{"formula": "As1 Ga1 In1 N1", "sg": "P3m1", "xc": "optB88-vdW", "remark": "doubtful", "polycrystalline shear modulus in the Voigt-Reuss-Hill approximation [GPa]": 25.94, "VRH-averaged elastic modulus E [GPa]": 68.82, "elastic stiffness coefficient c11 [GPa]": 96.43, "elastic stiffness coefficient c12 [GPa]": 41.95, "elastic stiffness coefficient c13 [GPa]": 50.90, "elastic stiffness coefficient c33 [GPa]": 121.5}
{"formula": "S1 Se1 Zn2", "sg": "P4̄m2", "case": "under biaxial strain of +2.4% in the (110) plane, other dimensions fixed", "xc": "DFT (PBE)", "frequency of the lowest Γ-point optical mode (negative values denote imaginary frequencies) [cm-1]": 79.75}
{"formula": "Al1 Cu1 Ti1", "sg": "P3m1", "xc": "DFT (PBE)", "elastic stiffness coefficient c13 [GPa]": 69.53, "elastic stiffness coefficient c33 [GPa]": 221.3, "elastic stiffness coefficient c44 [GPa]": 40.27}
{"formula": "Hf1 Pt1 Si2", "sg": "Pmn2₁", "xc": "DFT (PBE)", "longest Si–neighbour distance in the first coordination sphere [Å]": 2.901}
{"formula": "PbZrO2I2", "sg": "P4mm", "xc": "SevenNet-0+D3(BJ) (machine-learned potential)", "remark": "without LO-TO splitting", "highest optical phonon frequency at Γ [cm-1]": 433}
{"formula": "GaAlB2N4", "sg": "Amm2", "xc": "DFT (PBEsol)", "lattice parameter a [Å]": 2.805, "unit cell dimension b [Å]": 5.604, "unit cell dimension c [Å]": 8.353, "density [g/cm³]": 4.409, "average distance from each atom to its closest neighbor [Å]": 1.692, "minimum first-shell distance around Ga [Å]": 1.885}
{"formula": "Hf1 Si4 Ti2 Zr1", "sg": "Pm", "xc": "RPBE", "calculated band gap [eV]": 0.0}
{"formula": "Bi1 S4 Sb1 Sn1", "sg": "I4̄m2", "xc": "PET-OMAD-S+D3(BJ) (machine-learned potential)", "atomic volume [Å³ per atom]": 24}
{"formula": "Co2 Ni3 Si10", "sg": "Immm", "case": "uniaxial strain ∥ [100]: +3%", "xc": "r2SCAN meta-GGA", "atomic volume [Å³ per atom]": 13}
{"formula": "Mo1 Te4 W1", "sg": "P6̄m2", "xc": "DFT-LDA", "bulk modulus B [GPa]": 46}
{"formula": "RuBi2", "sg": "Pnnm", "xc": "r2SCAN meta-GGA", "enthalpy of formation [eV atom⁻¹]": 0.1}
{"formula": "Al3 As2 Ga3 Sb4", "sg": "Cm", "case": "(100) in-plane biaxial strain of -1.6%", "xc": "MS2", "conduction-band effective mass [m₀]": 0.14}
{"formula": "WMoAl10", "sg": "P312", "xc": "EAM (force field)", "atomic volume [Å³ per atom]": 17}
{"formula": "layered LiMoO₂", "sg": "R3̄m", "xc": "DFT (PBEsol)", "calculated band gap [eV]": 0.0}
{"formula": "TaNb2CN2", "sg": "Imm2", "xc": "r2SCAN meta-GGA", "atomic volume [Å³ per atom]": 11}
{"formula": "As2 Ga5 P1 Sb2", "sg": "R3m", "case": "under 6 GPa pressure", "xc": "PET-OMAD-S (machine-learned potential)", "atomic volume [Å³ per atom]": 22}
{"formula": "WMoSe4", "case": "sheet", "xc": "Stillinger-Weber (force field)", "remark": "without LO-TO splitting", "highest optical phonon frequency at Γ [cm-1]": 392}
{"formula": "Ge3Si3N8", "sg": "C2", "case": "+4.5% biaxial strain in the (100) plane", "xc": "PBE0@PBE", "calculated Eg (direct) [eV]": 4.736}
{"formula": "O8 Ti3 V1", "sg": "C2/m", "case": "uniaxial strain ∥ [010]: +1.5%", "xc": "SevenNet-0 (machine-learned potential)", "atomic volume [Å³ per atom]": 11}
{"formula": "Al1 As1 In2 P2", "sg": "P3m1", "case": "(0001) in-plane biaxial strain of +1.5%", "xc": "r2SCAN meta-GGA", "conduction-band effective mass [m₀]": 0.08}
{"formula": "Ti", "sg": "Im3̄m", "xc": "WC", "atomic volume [Å³ per atom]": 17, "lab value": "volume = 17.68 Å³/atom (298 K, diffraction)"}
{"formula": "Ge1 O8 Si2 Ti1", "sg": "P3m1", "case": "under 5 GPa pressure", "xc": "r2SCAN meta-GGA", "atomic volume [Å³ per atom]": 19}
{"formula": "Ge2 Hf1 O8 Ti1", "sg": "Pm", "case": "uniaxial strain ∥ [010]: +2.4%", "xc": "MACE-MPA-0 (machine-learned potential)", "remark": "doubtful", "strain-induced change in total energy [meV atom⁻¹]": 3.798, "uniaxial normal stress (compression negative) [GPa]": 2.910}
{"formula": "normal spinel MnGa₂O₄", "xc": "PET-OMat-S (machine-learned potential)", "remark": "without LO-TO splitting", "highest optical phonon frequency at Γ [cm-1]": 662}
{"formula": "Li4GeCO6", "sg": "C2", "case": "at 16 GPa", "xc": "mBJ", "calculated Eg (direct) [eV]": 7.067}
{"formula": "Ga1 N3 Sc1 Y1", "sg": "P3m1", "xc": "DFT (PBEsol)", "enthalpy of formation [eV atom⁻¹]": -1.3}
{"formula": "Bi1 Cl1 Hg2", "sg": "R3m", "xc": "DFT (PBE)", "atomic volume [Å³ per atom]": 38}
{"formula": "Cu", "xc": "r2SCAN meta-GGA", "isotropic aggregate VS [km/s]": 2.503, "Debye temperature derived from elastic moduli [K]": 371.1, "lab value": "transverse speed of sound = 2.3 km/s (rolled), Debye temperature = 315 K (3-layer polytype, calorimetric, Debye curve fitted where Cm = half of 3R)"}
{"formula": "Cl1 Y1", "sg": "R3̄m", "xc": "DFT-LDA", "atomic volume [Å³ per atom]": 25}
{"formula": "RhGe", "sg": "Pnma", "xc": "DFT (PBE)", "atomic volume [Å³ per atom]": 16, "lab value": "volume = 15.01 Å³/atom (diffraction)"}
{"formula": "Chevrel-phase NaMo₆Se₈", "case": "under 4 GPa pressure", "xc": "r2SCAN+rVV10", "atomic volume [Å³ per atom]": 20, "lab value": "NaMo6Se8 (R-3) at ambient pressure: volume = 20.66 Å³/atom (300 K, diffraction)"}
{"formula": "As3 Ga4 P1", "sg": "P3m1", "case": "under 1.5 GPa pressure", "xc": "GFN1-xTB (tight binding)", "atomic volume [Å³ per atom]": 23}